r2SCAN predicts that BaO (P63/mmc, #194) has a total magnetic moment per atom of 0.0 μB per atom.

r2SCAN gives Rb2NbVO6 (P21/m, #11) an E_form of -2.6 eV per atom.

full matrix elements in PBEsol, on HSE06's bands predicts that 2H-WSeS (carriers: holes) has a full-matrix-element hole mobility of 440 cm² V⁻¹ s⁻¹.

r2SCAN gives Th2As2O (P21/c) a mean atomic volume of 23 Å3/atom.

r2SCAN+rVV10 gives LiAg3Br4 (P-43m) a total magnetic moment per atom of 0.0 μB per atom.

r2SCAN gives Sr2Nb2O7 (P21, #4) (remark: without LO-TO splitting) a highest-frequency Γ mode without LO–TO splitting of 870 1/cm. As measured, Sr2Nb2O7 (Cmc21) has a highest zone-centre phonon of 864.9 cm⁻¹ (300 K, Raman scattering).

r2SCAN+rVV10 gives AgNbCl6 (P1, #1) a density of 3.35 g/cm^3 and a cohesive energy (E_coh) of 3.56 eV per atom.

r2SCAN+rVV10 predicts that ScTaN2 (P63/mmc) has a total magnetic moment per atom of 0.0 μB per atom.

r2SCAN predicts that Tl5Se2I (I4/mcm) has a clamped-ion permittivity ε∞ computed with the r2SCAN functional of 11.18.

r2SCAN+rVV10 predicts that tetragonal AgInSe2 has an E_form of -0.5 eV per atom. As measured, it has a formation enthalpy of -241.8 kJ/mol.

vdW-DF3-opt2 gives α-GeTe (R3m) a total magnetic moment per atom of 0.0 μB per atom.

PBEsol gives BaCaNi4P4 (P4/mmm, #123) a density of 5.64 g/cm^3 and a density of states at the Fermi energy of 0.59 per eV per atom.